| formula | symmetry | case | theory | remark | result | lab value |
|---|---|---|---|---|---|---|
| ordered BeZn0.5Hg0.5S2 | Pm | - | PET-OMat-S (machine-learned potential) | - | V/N 18.4 Å³ per atom | - |
| RaO | Fm-3m | Y substituting for Ra, 1 in 16 | DFT-r2SCAN | doubtful | ΔE_sub -0.96 eV | - |
| YCuO3 | Pnma | (100) surface, 6.2 Å film | HSE12 | doubtful: it includes the strain energy of another functional's geometry | surface energy 1.03 J m⁻² | - |
| SnGeBi4Te8 | - | Zr substituting for Bi (site 2 of 2) in a sheet, 1 in 8 | DFT-PBEsol | - | theoretical widest band gap in the vicinity of the Fermi level 0.783 eV; theoretical energy gap between occupied and unoccupied states 0.000 eV | - |
| Zr2InN | - | film with its surfaces parallel to the (11-20) planes, ~10 Å thick, indexed on the ordered crystal's axes | SG4 | - | density of electronic states g(E) within roughly 0.2 eV on either side of the Fermi level 0.437 states/eV per atom | - |
| SrMgIn3 | I-4m2 | (100) facet, d_slab = 4.7 Å | SCAN+rVV10 | doubtful: it includes the strain energy of another functional's geometry | surface energy 0.80 J m⁻² | - |
| Hf2PtAu | P21/m | (010) facet, d_slab = 8.7 Å | DFT-PBEsol | - | density of electronic states g(E) within roughly 0.2 eV on either side of the Fermi level 0.804 states/eV per atom | - |
| CaPd6As4 | P-6m2 | Si replacing As (Si_{As}) (9-fold site), sublattice concentration 1/12 | vdW-DF3-opt2 | - | ΔE_sub -1.03 eV | - |
| CaMnF6 | C2/m | - | r2SCAN+rVV10 | - | maximum spin magnetic moment on a single atom 2.551 μB | - |
| ordered AlP0.5As0.5 | I-42d | (110) facet, d_slab = 3.9 Å | HSE06+BSE | - | ground-state direct-exciton binding energy 0.993 eV; energy of the lowest optically active exciton 2.229 eV | - |
| Ba2LaTaO6 | R-3 | Sc replacing Ta (Sc_{Ta}), sublattice concentration 1/4 | DFT-r2SCAN | - | total magnetic moment per cell 2 μB; maximum spin magnetic moment on a single atom 0.278 μB | - |
| Hf2Zr3Se4Te6 | Cm | - | rev-vdW-DF2 | - | theoretical electronic band gap 0.00 eV | - |
| Po2Bi2Se | C2/m | - | rev-vdW-DF2 | - | V/N 34.2 Å³ per atom | - |
| Yb3InC | Pm-3m | Ge replacing C (Ge_{C}), sublattice concentration 1/7 | r2SCAN+rVV10 | - | density of electronic states g(E) within roughly 0.4 eV on either side of the Fermi level 5.657 states/eV per atom | - |
| V3Pt4Ni | Pmmm | neutral vacancy on the Pt sublattice (v_{Pt}) (next to 4 Ni, 4 Pt and 4 V), supercell size: 32 atoms | DFT-PBEsol | - | density of electronic states g(E) within roughly 0.4 eV on either side of the Fermi level 1.071 states/eV per atom | - |
| ZrMo4 | I4/m | (100) facet, d_slab = 7.2 Å | HSEsol | - | density of electronic states g(E) within roughly 0.2 eV on either side of the Fermi level 0.638 states/eV per atom | - |
| ordered Ta0.5Nb0.5W1.75Mo0.25 | P3m1 | Ti replacing Nb (Ti_{Nb}) (14-fold site), sublattice concentration 1/6 | DFT-r2SCAN | doubtful | density of electronic states g(E) within roughly 0.4 eV on either side of the Fermi level 0.502 states/eV per atom | - |
| MgGa2 | I4/mmm | (110) facet, d_slab = 10.7 Å | GAM | - | surface energy 0.69 J m⁻² | - |
| MgZnGa | C2/m | (001) facet, d_slab = 14.8 Å | DFT-HSE06 | doubtful: it includes the strain energy of another functional's geometry | surface energy 0.68 J m⁻² | - |
| ordered SnS1.5Te0.5 | P3m1 | - | r2SCAN+D3(BJ) | - | a 3.755 angstrom; cell length c 24.72 angstrom | - |
| V3RuRh4 | Amm2 | Ti replacing vanadium (Ti_{V}) (site 1 of 3), sublattice concentration 1/12 | HISS | doubtful: the cells may be in different spin or electronic states, so their differences needn't come from the stated change | density of electronic states g(E) within roughly 0.4 eV on either side of the Fermi level 0.357 states/eV per atom; total magnetic moment per cell 13.16 μB | - |
| Ni | Fm-3m | (110) surface, 6.1 Å film | DFT-r2SCAN | - | density of electronic states g(E) within roughly 0.2 eV on either side of the Fermi level 1.431 states/eV per atom; spin polarization near the Fermi level -80.32 %; maximum spin magnetic moment on a single atom 0.832 μB | - |
| In2Te | - | film with its surfaces parallel to the (100) planes, approx. thickness 9 Å, Ag instead of the outermost In | DFT-PBEsol | - | vacuum work function 4.76 eV | - |
| rhombohedral LaAlO3 | R-3c | - | HSE12s | - | theoretical widest band gap in the vicinity of the Fermi level 5.552 eV; theoretical energy gap between occupied and unoccupied states 5.552 eV | band gap 5.6 eV (single crystal, optical measurement) |